Computed values

crystal, space group, experiment, theory, volume [Å³ per atom]
SrCd2Sb2, Pnma, SrCd2Sb2 (P-3m1): volume = 30.04 Å³/atom (diffraction), r2SCAN meta-GGA, 30.6